First-principles data

Calculations on a sheet of Sn2Ge3S7Se3 with PBEsol (remark: doubtful) yield an electron affinity of 5.59 eV.

With PBE, we obtain for a CdBiO2Br(010) slab (P21/m, no. 11) (4.2-Å-thick slab) an electron affinity of 3.49 eV.

Calculations on a two-dimensional crystal of ordered In0.5Ga0.5Se (R3m, no. 160) (1-layer) with MS2 (remark: doubtful) yield an electron affinity of 4.31 eV.

Calculations on an ordered Ga0.75Al0.25N(11-20) slab (P3m1, no. 156) (7.9-Å-thick slab) with PBE0@PBE yield an electron affinity of 3.08 eV.

With PBEsol, we obtain for a 2H-copper scandium oxide(11-20) slab (P63/mmc, no. 194) (6.4-Å-thick slab) an electron affinity of 2.17 eV.

With HSE03, we obtain for a two-dimensional crystal of indium(II) selenide (InSe) (R3m, no. 160) (3L) an electron affinity of 4.42 eV. As measured, InSe (layered, R3m) has an electron affinity of 4.45 eV (few layers).

With r2SCAN, we obtain for an ordered Mg0.6Zn0.4O(001) slab (Immm, no. 71) (15.0-Å-thick slab) an electron affinity of 2.59 eV.

With HSE06, we obtain for a two-dimensional crystal of caustic soda (NaOH) an electron affinity of 1.28 eV.